Simulation summary

In the lab, InN (P63mc) shows a volume of 15.39 Å³/atom (diffraction). According to TPSS, wurtzite indium(III) nitride (space group P63mc, hexagonal) has a mean atomic volume of 16.0 Å³/atom.